monoclinic Fe5Pd7 [#12]
functional: PBEsol+DMFT
maximum PM-phase persistent d-shell moment: 2.920 μ_B
maximum equal-time d-shell moment: 3.024 μ_B

Al7PAs6 [R3m], neutral As vacancy (site 4 of 6), 42-atom cell
functional: HSE03
calculated HOMO-LUMO energy gap ΔEHL: 0.000 eV
M_tot per cell: 1 μ_B
maximum spin magnetic moment on a single atom: 0.072 μ_B

orthorhombic CdZnSSe (100) surface [#31], film thickness 4.0 Å
functional: PBEsol+D3(BJ)
calculated band gap Eg: 2.8 eV
measured: Cd0.5Zn0.5S0.5Se0.5 (wurtzite, P63mc): band gap 2.45 eV (film, 300 K, optical transmission)

Hf8Al2C3N3 [P-3m1], As substituting for N (site 2 of 2), 1 in 9
functional: MACE-MPA-0 (machine-learned potential)
energy of substitution: 3.7 eV